Simulation summary

Crystal; Symmetry; System; Method; Remark; Result; measured
V2CAs MAX phase; -; -; r2SCAN meta-GGA; -; "mass per unit volume 6.66 g/cm^3; E_hull (compound itself excluded from the hull) 12 meV atom⁻¹; cohesive energy 5.58 eV per atom; N(E_F) 0.59 per eV per atom"; density 6.63 g/cm³ (theoretical density from lattice parameters)
Cu1 In3 P2 Te2; P-4m2; -; HSE06 hybrid DFT; -; calculated minimum vertical gap between the valence and conduction bands 0.75 eV; -
Ca1 Mn3 O12 Ti4; Im-3; -; r2SCAN meta-GGA; -; magnetic moment 0.0 μB per atom; -
CaNi4B; P6/mmm; -; r²SCAN, at 300 K with vibrations; -; r2SCAN volume at room temperature including vibrational effects 12.36 Å3/atom; volume 12.68 Å³/atom (diffraction)
Fe5Al3; P4/mbm; -; r2SCAN meta-GGA; -; magnetic moment 0.0 μB per atom; -
Mg1 Sm1 Tl1; P-62m; -; r²SCAN+rVV10; -; formation enthalpy -0.5 eV per atom; -
(311) Co5 Ga1 S8 surface; F-43m; -; r2SCAN meta-GGA; -; surface formation energy 0.9 J/m2; -
Al6 Fe1; Cmcm; -; r2SCAN meta-GGA; -; room-temperature resistivity 41 micro-ohm cm; -
Cd1 In2 Sc1; P4/mmm; -; r²SCAN+rVV10; -; "mass per unit volume 7.45 g/cm^3; E_hull (compound itself excluded from the hull) -13 meV atom⁻¹; cohesive energy 3.12 eV per atom; N(E_F) 0.33 per eV per atom"; -
(10-11) B1 Co3 Ge1 Y1 surface; P6/mmm; -; r2SCAN meta-GGA; -; E_vac − E_F 3.9 eV; -
P2O3F4; Cmcm; (111) surface; r²SCAN+rVV10; -; surface formation energy 0.1 J/m2; -
WZ gallium(III) arsenide; -; -; the relaxation of a second structure type (r²SCAN); -; "calculated Kohn–Sham gap of the NaCl-type polymorph relative to the original structure -0.97 eV; volume change on transformation to the rock-salt structure -16.9 %"; -
Bi1 In1 Te2; R-3m; -; HSEsol; -; magnetic moment 0.0 μB per atom; -
dysprosium orthogallate; Pnma; -; r²SCAN+U; 4f levels left out; calculated minimum vertical gap between the valence and conduction bands 4.78 eV; -
BaSrSiSe4; P21/m; (010) surface; r²SCAN+rVV10; -; surface formation energy 0.4 J/m2; -
B1 F1 H2 Mg3 O5; P2_1/m; -; r²SCAN+rVV10; -; bulk modulus B 119 GPa; -
Fe3 Ga3 Mn2; C2/m; -; r2SCAN meta-GGA; -; bulk modulus B 106 GPa; -
As1 B1 Ca3 O3; P6_3/mmc; -; r²SCAN+rVV10; -; magnetic moment 0.0 μB per atom; -
O2 Se1 Sm2; P-3m1; -; AMSET (on r²SCAN's bands); -; "electron mobility in the cell 38.9 cm²/Vs; hole mobility (μ_h) of the cell's absorber 29.5 cm²/Vs"; -
Co4 Mg1 Mn1; F-43m; -; r2SCAN meta-GGA; -; magnetic moment 1.8 μB per atom; -
(001) Co4 Pt3 surface; I4/mmm; -; r2SCAN meta-GGA; -; E_vac − E_F 5.3 eV; -
Ba2 H6 Pt1; Cmce; -; r2SCAN meta-GGA; -; atomic volume 14 Å3/atom; -
HfSiSe; P4/nmm; -; derived from ABINIT (r²SCAN) and from the RPA on formation and cohesion (on r²SCAN's orbitals); -; ΔE_f(RPA) − ΔE_f(DFT) 0.078 eV per atom; -
Pr2IrSi3; P6/mmm; -; r2SCAN meta-GGA; -; bulk modulus B 108 GPa; -